DFT results

Task: estimate the GGA-PBEsol result for CaPt4Ga2 in P42/mnm.
Answer: volume 16.9 Å³/atom

Q: What does r2SCAN+D4 give for Li2TeO3 in C2/c?
A: The volume is 13.3 Å³/atom.
When Li2TeO3 (C2/m) is measured, the volume is 27.53 Å³/atom (diffraction).

Task: estimate the r²SCAN result for Y3GaS6 in Cmc21.
Answer: volume 22.9 Å³/atom

Task: estimate the r2SCAN+rVV10 result for a (100) slab of ordered Ga0.5Al0.5P in P-4m2.
Answer: semilocal electron affinity 3.94 eV and semilocal ionisation energy 5.73 eV